Computed values

formula	symmetry	theory	calculated band gap Eg [eV]	expt.
KGeBrCl2	Pna21	HSE	3.02	-
grumiplucite (Bi2HgS4)	C2/m	HSE06 with spin-orbit coupling	1.35	band gap 1.41 eV (powder, diffuse reflectance)